Calculated properties

r2SCAN, harmonic run on B₅NbSc₂ (Cmcm, #63) finished: lowest Γ-point optical phonon frequency (r2SCAN, negative if imaginary) = 130 cm⁻¹, highest zone-centre mode frequency from r²SCAN, neglecting LO–TO splitting = 804 cm⁻¹, minimum r2SCAN phonon frequency at cell-doubling zone-boundary points (negative if imaginary) = 66 cm⁻¹, r2SCAN most negative phonon frequency (0 if no imaginary modes) = 0 cm⁻¹, ω_max (r2SCAN) = 804 cm⁻¹, first moment of the normalized r2SCAN phonon density of states = 469 cm⁻¹
r2SCAN+rVV10 run on Cs2SnSbF (R3m) finished: density = 4.99 g/cc, decomposition energy (negative if stable) = 13 meV/atom, E_coh = 3.15 eV per atom
r2SCAN run on AgAl₄F₂₄Na₁₁(0001) (R3, #146) finished: surface energy = 0.46 J/m^2
PBEsol run on HfMo₅Nb₆ (P4/mmm, #123) finished: formation enthalpy = -0.08 eV per atom
r2SCAN run on Cs4Dy3BiS8 (R-3m) finished: mean atomic volume = 29.5 Å³/atom
r2SCAN run on AcCdPO (R-3m) finished: r2SCAN phonon thermal conductivity in the a direction at room temperature from Boltzmann transport theory = 6.92 W/m-K, b-axis κ_l at room temperature obtained by solving the BTE with the r²SCAN functional = 6.92 W/m-K, κ_L along c at room temperature (r2SCAN-BTE) = 4.28 W/m-K, phonon mean free path at 50% cumulative lattice thermal conductivity at room temperature (BTE, r2SCAN) = 84.8 nm, average LTC at room temperature excluding isotope scattering, from r2SCAN Boltzmann transport calculations = 6.11 W/m-K, four-phonon scattering rate of heat-carrying phonons normalized to their total rate at room temperature (Boltzmann equation, r2SCAN functional) = 8.1 %
MPB, on r2SCAN+rVV10 with the gap of HSE06 run on AsS₂W (P3, #143) finished: minimum pitch between two waveguides at 1550 nm = 997 nm
HSE06 run on ordered GeAs₁.₅P₀.₅ (Pmm2, #25) finished: computed bandgap = 1.58 eV
an optimally tuned hybrid with spin-orbit coupling run on potassium dichloroiodate (Pnma, #62) finished: computed bandgap = 4.71 eV
r2SCAN run on Nb2Zn3Ga3 (Fmmm) finished: density = 8.13 g/cc, decomposition energy (negative if stable) = 34 meV/atom, E_coh = 3.51 eV per atom, total DOS at the Fermi energy = 0.29 per eV per atom
r2SCAN run on LiSbO3 (R3c) finished: mean atomic volume = 10.2 Å³/atom; vs observed: LiSbO3 (Pnna): volume 10.78 Å³/atom (diffraction)
r2SCAN run on BaSrSn (Pnma), (100) surface finished: E_vac − E_VBM = 1.96 eV